First-principles data

When zircon scandium vanadate is calculated with DD-RSH-CAM, the calculated minimum direct energy gap is 5.571 eV. Measurements on it find an optical gap of 3.49 eV (77 K, lowest band of the luminescence excitation spectrum). We ran r²SCAN on CsMgAuS2 (No. 67) and found that its lowest zone-centre optic mode frequency (negative when imaginary) is 29.31 cm^-1, its average ε∞ is 4.348 and its polarization-averaged long-wavelength refractive index is 2.085. We ran GGA-PBEsol on Ca2Ag (No. 139) and found that its lowest zone-centre optic mode frequency (negative when imaginary) is 113.1 cm^-1, its ab-plane electron-phonon resistivity at 300 K is 12.45 μΩ cm, its c-axis resistivity due to electron-phonon scattering at 300 K is 11.83 μΩ cm, its electron-phonon coupling constant λ is 0.216 and its electronic mean free path ℓ at 300 K is 12.56 nm. We ran AM05 on Sc2RhZn (No. 123) and found that its average volume per atom is 17.1 Å³ per atom. We ran GGA-PBEsol on LaAlPAs (R3m) and found that its electron effective mass m* is 0.17 m0. We ran LDA (VWN) on Au2AgGa2 (No. 164) and found that its DOS within ~0.2 eV of EF is 0.291 states/eV per atom. We ran HSE on PbZn3Se2Te2 (Pm) (remark: without LO-TO splitting) and found that its top zone-centre optical mode is 219 cm^-1. We ran r²SCAN on Zr4TiZn (No. 123) and found that its average volume per atom is 20.7 Å³ per atom. We ran SevenNet-0 (machine-learned potential) on Ba2Mg2O2SeTe (No. 156) and found that its elastic stiffness coefficient c44 is 21.98 GPa, its Voigt-Reuss-Hill Poisson ratio ν_VRH is 0.325, its polycrystalline P-wave velocity is 4.125 km/s, its S-wave velocity of the polycrystalline material is 2.102 km/s and its Debye temperature derived from elastic moduli is 234.8 K. When ordered SbSeI0.5Cl0.5 (No. 12) is calculated with rVV10, the average volume per atom is 31.3 Å³ per atom. When LiIn2SbS2 (No. 119) is calculated with GGA-PBEsol, the calculated bandgap energy is 0.00 eV. We ran HSE on Rb2AuF (No. 63) and found that its lowest zone-centre optic mode frequency (negative when imaginary) is -68.12 cm^-1. We ran GGA-PBEsol on TlHSiF6 (No. 1) and found that its bulk elastic modulus is 11 GPa. When Fe8In (No. 139) is calculated with PET-OMat-S (machine-learned potential), the average volume per atom is 12.5 Å³ per atom. We ran MEAM (force field) on MnFe2 (No. 63) (+2.4% isotropic strain within the (100) plane) (remark: without LO-TO splitting) and found that its top zone-centre optical mode is 226 cm^-1. We ran r²SCAN on K2CdSiS4 (No. 121) and found that its electron effective mass m* is 0.38 m0. We ran GGA-PBEsol on BaTeI (No. 71) (remark: doubtful) and found that its static dielectric constant ε0 is 8.2. When MgCu2Sn (No. 225) is calculated with DFT-LDA (remark: without LO-TO splitting), the top zone-centre optical mode is 241 cm^-1. We ran r²SCAN on Al2SnSe (No. 122) (using the Al2SnTe cell parameters) (remark: without LO-TO splitting) and found that its top zone-centre optical mode is 313 cm^-1. We ran PET-OMat-S (machine-learned potential) on LaOsGe3 (No. 107) and found that its average volume per atom is 20.6 Å³ per atom. We ran r2SCAN+D3(BJ)-ATM on Y2VSbO8 (No. 119) (remark: doubtful: it includes the strain energy of another functional's geometry) and found that its formation energy per atom is -2.89 eV/atom. We ran GGA-PBEsol on BaPtAs2 (No. 63) (remark: without LO-TO splitting) and found that its top zone-centre optical mode is 202 cm^-1. When defect stannite zinc indium selenide is calculated with GGA-PBEsol, the formation energy per atom is -0.56 eV/atom. We ran DD-r2SCANH on Tl2SeSO5 (No. 1) (using the Cs2SeSO5 cell parameters) and found that its calculated minimum direct energy gap is 6.304 eV. We ran SevenNet-0 (machine-learned potential) on BaSrZnMoO6 (No. 216) and found that its G_VRH is 44.17 GPa, its E_Hill is 118.2 GPa, its elastic stiffness coefficient c11 is 164.2 GPa, its elastic stiffness coefficient c12 is 100.4 GPa, its elastic stiffness coefficient c44 is 54.91 GPa and its Voigt-Reuss-Hill Poisson ratio ν_VRH is 0.338. We ran MACE-MPA-0 (machine-learned potential) on Ca5Ga (P4/mmm) and found that its average volume per atom is 36.1 Å³ per atom. When Li2SiTe3 (Cc) is calculated with GGA-PBEsol, the hole effective mass (harmonic mean over directions) is 0.456 m0, the G_VRH is 7.32 GPa, the E_Hill is 19.73 GPa, the Voigt-Reuss-Hill Poisson ratio ν_VRH is 0.348 and the polycrystalline P-wave velocity is 2.768 km/s. When Mg5SSe4 (Immm) (+2.4% uniaxial strain along [010]) is calculated with r²SCAN, the strain energy Es is 3.569 meV/atom and the uniaxial stress (+ tensile, − compressive) is 2.346 GPa. When ordered Sr0.5Ca0.5O (No. 141) is calculated with PET-OMat-S+D3(BJ) (machine-learned potential), the G_VRH is 65.50 GPa, the E_Hill is 161.1 GPa, the total energy with respect to the R-3m structure is 7.04 meV/atom, the Voigt-Reuss-Hill Poisson ratio ν_VRH is 0.230, the polycrystalline P-wave velocity is 6.609 km/s and the S-wave velocity of the polycrystalline material is 3.914 km/s. When AgCuPS4 (I-4) (-4.5% biaxial strain in the (001) plane) is calculated with HSE, the DOS within ~0.2 eV of EF is 0.695 states/eV per atom, the strain energy Es is 11.03 meV/atom and the average in-plane stress (tensile positive) is -1.491 GPa. When lanthanum indate (LaInO3) (No. 194) is calculated with GGA-PBEsol, the lowest zone-centre optic mode frequency (negative when imaginary) is 69.59 cm^-1. When MoGeO2 (No. 12) (-2% isotropic strain within the (010) plane) is calculated with GGA-PBEsol, the DOS within ~0.2 eV of EF is 0.339 states/eV per atom, the mean magnitude of the group velocity on the Fermi surface is 6.190 10⁵ m/s and the average in-plane stress (tensile positive) is -7.060 GPa.